TiMn2 (space group P63/mmc), -1% biaxial strain in the (0001) plane / DFT (LDA) / V/N 12 Å^3/atom [measured: unstrained TiMn2 (P63/mmc): volume 13.27 Å³/atom (diffraction)]